diamond (C), -1.5% uniaxial strain along [110] by r2SCAN → mean atomic volume 6 Å³ per atom; vs experiment: unstrained C (Fd-3m): volume 5.67 Å³/atom (diffraction)
Al2 N1 P1 (space group #187) by LDA → lowest zone-centre optic mode frequency (negative when imaginary) -309.4 cm-1
Hf1 O8 Sn1 Ti2 (space group #3) by PBE → conduction-band effective mass 3.77 m0
ordered GaP0.5As0.5 (space group #6), -1.2% biaxial strain in the (010) plane by GW (G0W0@PBE) → calculated E_gap 1.6 eV; vs experiment: unstrained GaP0.5As0.5 (alloy, F-43m): band gap 2.0 eV (300 K)
ordered Sn0.5Ge1.5SiN4 (space group #6), +0.8% uniaxial strain along [100] by HSE06@PBE → calculated E_gap 3.6 eV
glaserite-type K3NaSe2O8 (space group P-3m1), +3% uniaxial strain along [1-100] by HSE06@PBE → calculated E_gap 5.9 eV
VNbC2 (space group R-3m), on the lattice of TaNbC2 by r2SCAN → density of states within about 0.2 eV of the Fermi energy 0.469 states/eV per atom, average vF 4.519 10⁵ m/s
Re1 S1 Se3 W1, two-dimensional (2D) nanosheet by r2SCAN → density of states within about 0.2 eV of the Fermi energy 0.391 states/eV per atom
BaSrTi2O6 (space group P4/mmm), +3% biaxial strain in the (001) plane by PBE → conduction-band effective mass 0.63 m0
F3 O4 P1 Sn3 (space group #146), +1.6% uniaxial strain along [1-100], other dimensions held by MACE-MPA-0 (machine-learned potential) → E(ε) − E(0) 0.451 meV atom⁻¹, tension-positive uniaxial stress 0.480 GPa
Hf1 N3 Zr2 (space group #139) by PET-MAD-S 1.6 (machine-learned potential) → mean atomic volume 12 Å³ per atom
ordered Mg0.5Hg0.5Se0.5Te0.5 (space group #160), -4.5% uniaxial strain along [1-100] by PBEsol → mean lateral strain ε_lat 1.650 %
TaMoO4 (space group P21/c), +1.12% shear strain between [001] and [010] by PBE → magnetic moment per atom 0.5 μB per atom
FeB-type ZrSi, -3% biaxial strain in the (001) plane by PBEsol → density of states within about 0.2 eV of the Fermi energy 0.289 states/eV per atom, E(ε) − E(0) 34.33 meV atom⁻¹, mean in-plane stress σ∥ (positive = tensile) -11.19 GPa
ordered W0.75Mo0.25O3 (space group #107), -2.4% uniaxial strain along [110] by r2SCAN → a 7.466 angstrom, unit-cell parameter c 8.014 angstrom, theoretical density 6.245 g/cc, average distance from each atom to its closest neighbor 1.814 angstrom, min. Mo–1NN distance 1.718 angstrom, maximum distance from Mo to its first-shell neighbors 1.887 angstrom
Mo2 Sm1 V10 (space group #71) by PBE → E_form 0.2 eV per atom
ordered Hf0.25Zr0.25Ti0.5O2 (space group #8) by r2SCAN → total (electronic + ionic) dielectric constant 20
Lu1 O7 Sc1 Si2 (space group #5), +3% biaxial strain in the (001) plane, other dimensions held by PBEsol (remark: doubtful) → conduction-band effective mass 2.44 m0
ordered SrHf0.5Ti0.5O3 (space group #87) by WC → E_form -3.6 eV per atom
Ni2 Pd1 Pt1 Si4 (space group #6) by SevenNet-0 (machine-learned potential) (remark: doubtful: it relaxed to a cell whose proportions differ from the given one's by over 8%) → mean atomic volume 14 Å³ per atom
β-Li2BeSiO4, +2.25% uniaxial strain along [010] by PBEsol → mean atomic volume 9 Å³ per atom; vs experiment: unstrained Li2BeSiO4 (Pc): volume 8.88 Å³/atom (diffraction)
L12 ScAl3, at 4 GPa by LDA → density of states within about 0.2 eV of the Fermi energy 0.321 states/eV per atom, average vF 7.250 10⁵ m/s
ordered Sn0.5Si0.5S2 (space group #216) by PBEsol → density of states within about 0.2 eV of the Fermi energy 1.097 states/eV per atom
hcp Zr, -2.4% biaxial strain in the (0001) plane by LDA (remark: doubtful) → E(ε) − E(0) 9.983 meV atom⁻¹